DFT results

crystal  space group  system  method  remark  result  measured
Zr-Ti-Zn compound Zr₄TiZn  P4/mmm, #123  (110) facet, t_film = 4.4 Å  LDA  doubtful: it includes the strain energy of another functional's geometry  surface energy γ 1.8 J/m²  -
ordered Sn₁.₅Ge₁.₅N₄  Imm2, #44  -  HSE06  -  polycrystalline transverse sound velocity 4.275 km s⁻¹; elastic Debye temperature θD 627.2 K  -
ordered Sr₃As₁.₅P₀.₅  Cm, #8  -  PBEsol  -  mean interatomic distance between phosphorus and its 8 nearest neighbouring atoms 3.213 Å; mean interatomic distance between arsenic and its 8 nearest neighbouring atoms 3.238 Å  -
lithium lead bromide (LiPbBr₃)  P2₁/m, #11  -  PBEsol  doubtful: it relaxed to a cell whose proportions differ from the given one's by over 8%  calculated widest DOS gap near the Fermi level EF 2.883 eV; calculated energy of the lowest unoccupied state relative to the highest occupied state 2.883 eV  -
nickel platinum fluoride (Ni₂PtF₈)  -  (001) film, thickness ≈ 8 Å, indices referred to the ordered cell, Br substituted for the outermost F  HSE06  -  conduction band minimum below the vacuum level 4.4 eV  -
Ti-Ni compound Ti₂Ni  Cmcm, #63  -  PBEsol  -  DOS within ~0.4 eV of EF 1.078 states/eV per atom  -
Ga₄Al₂P₃Sb₂As  R3, #146  -  PBEsol  -  ΔHf -0.3 eV atom⁻¹  -
Zn2In3AlO8  R-3m  Sn substituting for In, 1 in 6  r²SCAN+rVV10  doubtful: it includes the strain energy of another functional's geometry  ΔE_sub 1.2 eV  -
Ga7N3As4  R3  P substituting for N, 1 in 6  r²SCAN+D3(BJ)  -  ΔE_sub -0.3 eV  -
Ru-Ni-Al compound Ru₆NiAl₇  R3̄, #148  Zn(Al) center (next to 1 Ni and 7 Ru), on 1 of 14 sublattice sites  PBEsol  -  DOS within ~0.4 eV of EF 0.722 states/eV per atom  -
Zn-Ga-Bi compound ZnGaBi  F4̄3m, #216  neutral Vac(Ga) center, pure-element reservoirs, 24-atom supercell  r²SCAN+SOC  doubtful  ΔEf -0.2 eV  -
cinnabar (HgS)  -  W(Hg) center, on 1 of 12 sublattice sites  r²SCAN0  doubtful  calculated widest DOS gap near the Fermi level EF 0.686 eV  undoped HgS (P3221): band gap = 2.0 eV